According to DFT-PBEsol, theta-aluminium oxide (C2/m, monoclinic) has a mean atomic volume of 9.4 Å³ per atom. Experimentally, it has a volume of 9.37 Å³/atom (diffraction).

At the WC level, tetragonal CsPb₂F₅ (I4/mmm, tetragonal) (+1.6% uniaxial strain along [100]) shows a computed VBM–CBM gap of 3.54 eV.

According to DFT-r2SCAN, orthorhombic TiTa₃Si₂ (Fmm2, orthorhombic) (+1.5% biaxial strain in the (001) plane) has an a-axis length of 5.090 angstrom, a unit-cell parameter b of 8.861 angstrom, a c-axis length of 8.605 angstrom, a density ρ of 11.07 g/cm3, an average nearest-neighbor distance of 2.609 angstrom and a distance from titanium to the closest atom in its first coordination shell of 2.654 angstrom.

At the PBEsol+SOC level, orthorhombic Co₂InB₂ (Cmmm, orthorhombic) shows a density of states within about 0.4 eV of the Fermi energy of 0.521 states/eV per atom.

At the DFT (LDA) level, trigonal Se (P3121) (remark: doubtful: it relaxed to a cell whose proportions differ from the given one's by over 8%) shows a mean atomic volume of 22.8 Å³ per atom. Experimentally, it has a volume of 26.10 Å³/atom (diffraction).

According to r²SCAN+rVV10, PdSi2 (Pnnm) has a density of states within about 0.2 eV of the Fermi energy of 0.291 states/eV per atom.

At the SevenNet-l3i5 (machine-learned potential) level, monoclinic Ga₃Al₂Bi₃Sb₂ (C2, monoclinic) (+2.4% biaxial strain in the (001) plane, other dimensions held) (remark: without LO-TO splitting) shows a maximum zone-center phonon frequency (no LO-TO splitting) of 215 cm-1.

According to PET-OMAD-S (machine-learned potential), tetragonal Ca₃AsBrCl₂ (P4/mmm, tetragonal) has a mean atomic volume of 27.1 Å³ per atom.

At the r²SCAN-L level, orthorhombic In₃Ga₂P₄As (Imm2, orthorhombic) (-0.5% biaxial strain in the (001) plane) shows a mean atomic volume of 23.9 Å³ per atom.

At the r²SCAN+D3(BJ) level, trigonal Ti₃SeO₅ (P31m, trigonal) (remark: without LO-TO splitting) shows a maximum zone-center phonon frequency (no LO-TO splitting) of 638 cm-1.

At the DFT-r2SCAN level, trigonal PdAuSn₂ (P3̄m1, trigonal) shows a ρ_ph(300 K) in the ab plane of 10.96 μΩ cm, a 300 K lattice-scattering resistivity along c of 16.72 μΩ cm, an electron-phonon mass enhancement parameter λ of 0.480 and an electronic MFP λ_e (T = 300 K) of 9.647 nm.

According to PBEsol+DMFT, TaNbW2 (Imm2) has a largest screened d-shell local moment in the paramagnetic phase of 0.000 μB, a maximum instantaneous local moment of a d shell of 1.709 μB and a quasiparticle mass renormalisation of 1.025.

According to DFT (LDA), CaZn3O4 (Pm-3m) has a harmonic mean of the directional hole effective masses of 0.805 m₀, a polycrystalline shear modulus in the Voigt-Reuss-Hill approximation of 85.00 GPa, an aggregate Young's modulus Y (VRH) of 219.8 GPa, a maximum zone-centre phonon frequency ω_max of the modelled cell of 607.5 cm-1, a Hill-averaged Poisson ratio of 0.293 and a polycrystalline longitudinal sound velocity of 6.922 km s⁻¹.

At the HSE06+D3(BJ) level, triclinic Sn₄S₆TeSe (P1, triclinic) shows a heat of formation of -0.51 eV per atom.

According to TASK, SiGe (Amm2) (+3% shear strain between [100] and [001]) has a computed VBM–CBM gap of 0.76 eV. Experiment gives Si0.5Ge0.5 (alloy, amorphous) an optical gap of 1.45 eV (film, hydrogenated a-Si,Ge:H, about 50 at.% Ge, glow discharge, Tauc plot).

At the MS2 level, Heusler HfCo₂Sn (Fm3̄m, cubic) shows a density of states within about 0.2 eV of the Fermi energy of 0.199 states/eV per atom, a ⟨v_F⟩ of 5.311 10⁵ m/s, a spin polarization near the Fermi level of 99.35 % and a largest atomic spin magnetic moment of 1.132 μB.